Mo1 Nb1 S8 W2 (space group Pmm2), As-on-S substitution (next to 2 Mo and 1 W), substitution level 1/32 / r2SCAN+D3(BJ) / substitution energy 2.07 eV
GeSi2 (space group P3m1) / GGA-PBEsol / ΔEf 0.02 eV per atom
Ge1 Si5 W3 (space group Fmm2), Mo-on-W substitution (next to 1 Ge and 9 Si), substitution level 1/9 / GGA-PBE / density of states within about 0.4 eV of the Fermi energy 0.142 states/eV per atom
Ge1 N4 Si2 (space group P2_1/m), (010) surface, thickness t = 4.5 Å / GGA-PBEsol / EA 5.24 eV
tin diselenide, neutral Sn monovacancy in a sheet, biaxial strain ε∥ = +0.5%, cell size 36 atoms / GGA-PBEsol / IP 5.68 eV
Al1 Ga1 O3 (space group R3), neutral O self-interstitial, supercell size: 40 atoms / PBE0 / theoretical largest energy gap near the Fermi level 6.158 eV / theoretical HOMO-LUMO gap 6.158 eV [measured: Al1 Ga1 O3 (alloy, R-3c): band gap 6.45 eV (film, XPS energy-loss onset)]
orthorhombic palladium monogermanide, (001) surface, thickness t = 12.7 Å / GGA-PBE / workfunction 4.46 eV
ordered Sn0.25Ge0.75 (space group R3m), (11-20) surface, 8.5 Å thick hydrogen-passivated film / GGA-PBE / EA 3.86 eV
silver chloride, (001)-oriented slab, thickness of about 11 Å, with substitution of the outermost Ag by Cu / DFT-LDA / EA 5.27 eV
rock-salt PbTe (space group Fm-3m), neutral Li interstitial, 32-atom cell, Pb-rich / MACE-MPA-0 (machine-learned potential) / ΔEf -0.78 eV
calcium nitride chloride (space group R-3m), (11-20) surface, thickness t = 9.0 Å / r2SCAN+D3(BJ)-ATM / EA 1.50 eV
Ga3PAsSb (space group P3m1), (11-20) surface, 4.1 Å film / WC (remark: doubtful: it includes the strain energy of another functional's geometry) / surface energy σ 0.49 J/m2